DFT results

compound  symmetry  system  method  remark  result  measured
HgCu4  I4/m, no. 87  under uniaxial strain of -1% in the [110] direction  PBEsol  -  lowest q = 0 optical phonon frequency ν_opt (minus sign if imaginary) 108.0 1/cm  -
MgCd5S4Te2  P1, no. 1  -  PBEsol  doubtful  static k value 10.3  -
ZnAt2  P-3m1, no. 164  -  rVV10  -  computed bandgap energy 0.89 eV  -
Mg2Rh  C2/c, no. 15  -  LDA  -  formation energy -0.33 eV atom⁻¹  -
LaLuCu2O2Se2  P4mm, no. 99  constrained to the LaLuCu2O2Te2 lattice  r²SCAN  -  ⟨d_NN⟩ 2.423 Å; average nearest-neighbor distance at the 4-coordinate Se site 2.582 Å  -
Au2GaAlO4  Pmma  -  PBEsol  doubtful: the gap is so narrow that the bands may be inverted  reciprocal of the direction-averaged inverse hole effective mass 0.705 m₀  -
wurtzite indium(III) arsenide  -  under uniaxial strain of +2% in the [11-20] direction  HSE06  -  computed E_g^dir 0.342 eV; strain energy E_s 2.759 meV atom⁻¹; longitudinal stress in uniaxial tension (+) or compression (−) 1.573 GPa  InAs (wurtzite, P63mc): band gap 0.44 eV (nanostructure, 300 K, polarized photocurrent spectroscopy)
MgHg3ZnTe5  R3m, no. 160  under uniaxial strain of -2.4% in the [11-20] direction  MACE-MPA-0 (machine-learned potential)  -  lowest q = 0 optical phonon frequency ν_opt (minus sign if imaginary) 18.55 1/cm  -
Ga4SiGeSe2  I-4  -  HSE06  -  B_0 60 GPa  -
Ge2In2Te5  P-3m1  -  HSE06  doubtful: it includes the strain energy of another functional's geometry  formation energy -0.21 eV atom⁻¹  -
chalcopyrite copper aluminium diselenide  -  -  r²SCAN  doubtful  lattice thermal conductivity κ_L along c at 300 K 6.135 W m-1 K-1  -
Y4Hf3ZrAs4  C2/m, no. 12  -  r²SCAN  -  D(E) averaged from about 0.4 eV below to about 0.4 eV above E_F 0.814 states/eV per atom  -